First-principles data

[r2SCAN] La4Ta2O11 (P42/n): volume = 14.7 A^3/atom
[r2SCAN] Sc2ZrMoN4 (P-1): volume = 11.2 A^3/atom
[r2SCAN] MgGa2GeN4 (I-42m): volume = 11.5 A^3/atom
[r²SCAN+rVV10] NiCoCrNbO6 (R-3): volume = 10.2 A^3/atom
[r2SCAN] La2PtO4 (I4/mmm): volume = 15.0 A^3/atom
[r2SCAN] Ba6Ca5Au4Si2 (Amm2), no spin: volume = 34.6 A^3/atom
[r2SCAN] Rb2HfO3 (Cmcm): volume = 19.3 A^3/atom
[r2SCAN] Ca3N2 (P-3m1): volume = 17.1 A^3/atom
[HSE06] Cd23PtSe24 (C2/m): volume = 23.7 A^3/atom
[r2SCAN] SrLaAlHfO6 (R3): volume = 12.2 A^3/atom
[r2SCAN] K5V2O6(O2)3 (P1): volume = 16.5 A^3/atom
[r2SCAN] MnInCrS4 (Imma): volume = 20.2 A^3/atom
[r2SCAN] β-yttrium fluorosulfide: volume = 19.8 A^3/atom; vs experiment: volume = 19.75 Å³/atom (diffraction)
[r2SCAN] CsNaIn2F6 (Pc): volume = 17.1 A^3/atom
[r²SCAN+rVV10] B2 lanthanum arsenide: volume = 25.9 A^3/atom; vs experiment: LaAs (Fm-3m): volume = 28.72 Å³/atom (diffraction)
[r2SCAN] Ba2ZnHfGeO3 (P4/nmm): volume = 18.1 A^3/atom
[r2SCAN] grandidierite (MgAl3SiO6(BO3)): volume = 10.9 A^3/atom
[r²SCAN+rVV10] FeRh2S4 (Fd-3m): volume = 17.1 A^3/atom
[r2SCAN] Zn3Ge7P6 (P-42m): volume = 20.6 A^3/atom
[r2SCAN] Y5HfAl3Si6 (Imm2): volume = 19.7 A^3/atom
[r2SCAN] La4GeN3 (P21/m): volume = 21.2 A^3/atom
[r2SCAN] Mg4CdO5 (I4/m): volume = 10.1 A^3/atom
[r2SCAN] CoOsSiP7 (Pc): volume = 15.1 A^3/atom
[r2SCAN] Pd4Sn4HTe4 (R3), no spin: volume = 22.2 A^3/atom
[r²SCAN+rVV10] Cs2Sc11In6 (R-3m): volume = 30.5 A^3/atom
[PBEsol] KV2O5 (Pmmn): volume = 14.2 A^3/atom
[r2SCAN] CsSc4Se6 (Pmm2): volume = 28.4 A^3/atom
[r2SCAN] Mn4AlSnBi3 (Cm): volume = 22.7 A^3/atom
[r2SCAN] HfAl4C4 (P-3m1): volume = 11.7 A^3/atom
[r2SCAN] KSm63 (Fm-3m): volume = 34.2 A^3/atom
[r2SCAN] FeNi3Si2P10 (P-1): volume = 14.7 A^3/atom
[r2SCAN] Mg6Cu7 (R-3m): volume = 15.1 A^3/atom